DFT results

Ge1 Mn1 Zn1 (P4/nmm, tetragonal); r2SCAN meta-GGA; calculated density: 6.78 g cm⁻³; energy above the convex hull of competing phases: 39 meV atom⁻¹; cohesive energy (E_coh): 2.93 eV/atom; electronic density of states at the Fermi level N(E_F): 0.40 per eV per atom
Be1 Ni1 Ti4 (P4/mmm, tetragonal); r²SCAN+rVV10; net spin moment: 0.00 Bohr magnetons per atom
Ba1 La2 O8 Th2 (R-3m, rhombohedral); r2SCAN meta-GGA; volume: 16.4 Å³/atom
NaLiB2O4 (R3); r²SCAN+rVV10; formation energy from the elements: -2.48 eV/atom
Br1 O3 Rb1 Sb2 (Fmm2, orthorhombic); r²SCAN+rVV10; volume: 24.0 Å³/atom
Ca1 O3 Rh1 (Cmcm, orthorhombic); r2SCAN meta-GGA; volume: 11.1 Å³/atom
Cu1 K4 O4 (P-421c, tetragonal); r2SCAN meta-GGA; largest atomic magnetic moment: 1.04 μ_B; magnetization: 0.22 T
Ta2MnFe3 (P63/mmc); r2SCAN meta-GGA; largest atomic magnetic moment: 2.60 μ_B; magnetization: 0.30 T; absolute spin polarisation at the Fermi level: 1 %; energy gain of the FM state over the most stable alternative spin configuration: -25 meV per magnetic atom
TlTaCl6 (P-31c); DFT (PBE); volume: 38.9 Å³/atom
O4 Ra1 W1 (P4/nbm, tetragonal), spin-paired calculation; r2SCAN meta-GGA; bulk modulus K: 56 GPa
S2 Sn1 Ta1 (P63/mmc, hexagonal); r2SCAN meta-GGA; volume: 21.0 Å³/atom; vs experiment: volume = 20.49 Å³/atom (diffraction)
trigonal Li2ZrF6; r²SCAN+rVV10 (remark: the crystal is unstable); hydrolysis energy (forming HF): 0.77 eV per H₂O
Co3 Te8 (R-3, rhombohedral); r2SCAN meta-GGA; largest atomic magnetic moment: 0.57 μ_B; magnetization: 0.04 T; absolute spin polarisation at the Fermi level: 88 %; energy gain of the FM state over the most stable alternative spin configuration: 3 meV per magnetic atom
La1 Li1 O1 Te1 (P4/nmm, tetragonal); r²SCAN+rVV10; computed bandgap: 2.61 eV
Ta3NbB4S2 (P3m1); r²SCAN+rVV10; largest atomic magnetic moment: 0.15 μ_B; magnetization: 0.06 T; absolute spin polarisation at the Fermi level: 39 %; energy gain of the FM state over the most stable alternative spin configuration: 0.0 meV per magnetic atom
F5 Mo2 Na1 O1 (C2, monoclinic); r2SCAN meta-GGA; volume: 14.1 Å³/atom